crystal & space group & system & method & remark & result & measured \\
\hline
Cu5SnSi & P4/mmm & - & DFT (r2SCAN) & - & lattice constant a 3.980 Å; c-axis lattice parameter 6.141 Å; density ρ 7.929 g cm⁻³; mean nearest-neighbor separation 2.455 Å; minimum first-shell distance around Cu 2.367 Å; largest Cu–ligand distance in the first coordination shell 3.071 Å & - \\
GeF4 & C2/c & - & HSE06+D3 & doubtful: two programs disagree under rVV10 & lattice constant a 9.177 Å; unit-cell edge length b 4.477 Å; c-axis lattice parameter 8.560 Å & - \\
rhombohedral SnTl$_{4}$Se$_{8}$ & R3m & - & DFT (r2SCAN) & - & lattice constant a 8.156 Å; c-axis lattice parameter 19.90 Å; density ρ 6.814 g cm⁻³; mean nearest-neighbor separation 2.707 Å; minimum first-shell distance around Se 2.667 Å; largest Se–ligand distance in the first coordination shell 2.953 Å & - \\
orthorhombic InAgS$_{2}$ & Amm2 & - & DFT (r2SCAN) & - & lattice constant a 8.303 Å; unit-cell edge length b 8.224 Å; c-axis lattice parameter 11.62 Å; density ρ 4.802 g cm⁻³; mean nearest-neighbor separation 2.462 Å & InAgS2 (chalcopyrite, I-42d): density 5 g/cm³ (X-ray) \\
triclinic SeS & P1 & - & HSE06+D3 & - & lattice constant a 4.604 Å; unit-cell edge length b 4.653 Å; c-axis lattice parameter 9.235 Å; density ρ 3.178 g cm⁻³; mean nearest-neighbor separation 2.145 Å; minimum first-shell distance around Se 2.198 Å & SeS (phase not stated): density 3.2 g/cm³ \\
tetragonal FeYB & P4/nmm & biaxial ε$_{∥}$ = +2%, (001) plane & DFT (PBEsol) & - & lattice constant a 3.596 Å; c-axis lattice parameter 7.363 Å; density ρ 5.426 g cm⁻³; mean nearest-neighbor separation 2.281 Å; out-of-plane strain normal to (001) -1.980 % & - \\
body-centered cubic Li & - & - & DFT (PBEsol) & - & lattice constant a 3.427 Å; density ρ 0.573 g cm⁻³; mean nearest-neighbor separation 2.968 Å; shortest interatomic distance involving Li 2.968 Å & a = 3.509 Å (bcc, 293 K), density 0.534 g/cm³ (at STP) \\
tetragonal MoCr$_{6}$Nb & P4/mmm & - & DFT (r2SCAN) & - & lattice constant a 4.148 Å; c-axis lattice parameter 5.876 Å; density ρ 8.224 g cm⁻³; mean nearest-neighbor separation 2.535 Å; minimum first-shell distance around Mo 2.529 Å; largest Mo–ligand distance in the first coordination shell 2.529 Å & - \\
tetragonal Lu$_{2}$Na$_{2}$SbCl$_{5}$ & I4/mmm & under an applied pressure of 1 GPa & r2SCAN+D3(BJ) & - & lattice constant a 5.669 Å; c-axis lattice parameter 16.72 Å; density ρ 4.296 g cm⁻³; mean nearest-neighbor separation 2.683 Å; avg. NN distance at the Lu site (6 neighbors) 2.743 Å & - \\
hexagonal PdCuMg$_{4}$Ge$_{2}$ & P-6m2 & +2% [1-100] uniaxial strain & DFT (r2SCAN) & - & lattice constant a 4.386 Å; c-axis lattice parameter 8.658 Å; density ρ 4.824 g cm⁻³; mean nearest-neighbor separation 2.682 Å; minimum first-shell distance around Pd 2.506 Å; largest Pd–ligand distance in the first coordination shell 2.527 Å & - \\
NbNi & Pmma & +2.4% uniaxial strain along [001] & DFT (r2SCAN) & - & lattice constant a 4.332 Å; unit-cell edge length b 2.680 Å; c-axis lattice parameter 4.878 Å; density ρ 8.891 g cm⁻³; mean nearest-neighbor separation 2.638 Å; minimum first-shell distance around Ni 2.638 Å & - \\
cubic RhLuNaSb & F-43m & - & DFT (r2SCAN) & - & lattice constant a 6.715 Å; density ρ 9.271 g cm⁻³; mean nearest-neighbor separation 2.908 Å & - \\
monoclinic C$_{10}$H$_{10}$Cl$_{4}$N$_{2}$Pt & C2/m & under an applied pressure of 1.5 GPa & r2SCAN+D3(BJ) & - & lattice constant a 9.824 Å; unit-cell edge length b 11.50 Å; c-axis lattice parameter 6.651 Å; density ρ 2.839 g cm⁻³; mean nearest-neighbor separation 1.321 Å; minimum first-shell distance around H 1.030 Å & C10H10Cl4N2Pt (C2/m): b = 11.695 Å (single crystal, 173 K, single-crystal X-ray diffraction, on the paper's own axes) \\
monoclinic Sn$_{3}$Rh$_{7}$ & C2/m & -1.5% [010] uniaxial strain & DFT (r2SCAN) & - & lattice constant a 14.35 Å; unit-cell edge length b 3.986 Å; c-axis lattice parameter 5.606 Å; density ρ 11.57 g cm⁻³; mean nearest-neighbor separation 2.703 Å; minimum first-shell distance around Sn 2.644 Å & - \\
tetragonal Ta$_{2}$Si & I4/mcm & +0.8% [110] uniaxial strain & DFT (r2SCAN) & - & lattice constant a 6.191 Å; c-axis lattice parameter 5.032 Å; density ρ 13.43 g cm⁻³; mean nearest-neighbor separation 2.596 Å; minimum first-shell distance around Si 2.516 Å; largest Si–ligand distance in the first coordination shell 2.642 Å & unstrained Ta2Si (Al2Cu type, tetragonal, I4/mcm): a = 6.157, c = 5.039 Å; unstrained Ta2Si (C16, I4/mcm): density 13.5 g/cm³ (calculated from lattice constants) \\
orthorhombic TaS$_{2}$ & Fmm2 & - & r2SCAN+D3(BJ) & - & lattice constant a 3.327 Å; unit-cell edge length b 12.37 Å; c-axis lattice parameter 5.735 Å; density ρ 6.899 g cm⁻³; mean nearest-neighbor separation 2.463 Å & TaS2 (trigonal): density 7.16 g/cm³ (powder, x-ray diffraction) \\